Computed values

According to DFT-PBEsol, orthorhombic Ce$_{2}$FeGe$_{4}$ [Amm2] (+1% [100] uniaxial strain) has a net spin moment of 0.1 μB per atom. At the PBEsol+SOC level, cubic NbCr$_{3}$C$_{4}$ [Pm$\bar{3}$m] ((001) plane strained biaxially by -1%) shows a net spin moment of 0.3 μB per atom. According to PBEsol+SOC, NiMn [P4/mmm] has a net spin moment of 0.0 μB per atom. According to HSE12s, cubic CuInCr$_{4}$Se$_{8}$ [F$\bar{4}$3m] (FM configuration) has a net spin moment of 0.9 μB per atom. At the hybrid DFT (HSE06) level, tetragonal Fe$_{5}$Ga$_{4}$Si [P4/mmm] (in the Fe$_{5}$Al$_{4}$Si lattice) shows a net spin moment of 0.6 μB per atom. According to DFT-PBEsol, monoclinic SrCu$_{2}$NiF$_{8}$ [P2/m] (remark: not the ground state) has a net spin moment of 0.3 μB per atom. At the TM level, orthorhombic Y$_{2}$MnS$_{4}$ [Cmc2$_{1}$] (ferromagnetic (001) sheets with alternating magnetization) shows a net spin moment of 0.0 μB per atom. According to DFT (r2SCAN), trigonal ZnRhF$_{6}$ [P$\bar{3}$] has a net spin moment of 0.1 μB per atom. At the DFT (r2SCAN) level, monoclinic Hf$_{2}$Mn [C2/m] (in the Hf$_{2}$Mo lattice) shows a net spin moment of 1.0 μB per atom. At the vdW-DF2 level, cubic MnNbCo$_{4}$ [F$\bar{4}$3m] shows a net spin moment of 1.3 μB per atom. According to DFT (r2SCAN), trigonal Ba$_{3}$NbFe$_{2}$S$_{9}$ [P$\bar{3}$m1] has a net spin moment of 0.6 μB per atom. According to DFT-PBEsol, tetragonal Fe$_{4}$Ir [I4/m] ((100) plane strained biaxially by -1.2%) has a net spin moment of 2.0 μB per atom. At the DFT (r2SCAN) level, monoclinic Eu$_{2}$CN$_{2}$Cl$_{2}$ [C2/m] shows a net spin moment of 2.0 μB per atom. At the DFT (LDA) level, cubic Zn$_{2}$Gd [Fd$\bar{3}$m] shows a net spin moment of 0.0 μB per atom. According to DFT-PBEsol, rhombohedral SbFeO$_{3}$ [R3c] (remark: not the ground state) has a net spin moment of 0.9 μB per atom. According to DFT-PBEsol, L10 CoPt ((001) plane strained biaxially by +3%) has a net spin moment of 1.2 μB per atom. Experimentally, unstrained CoPt (P4/mmm) has a net moment of 1.2 μB/atom.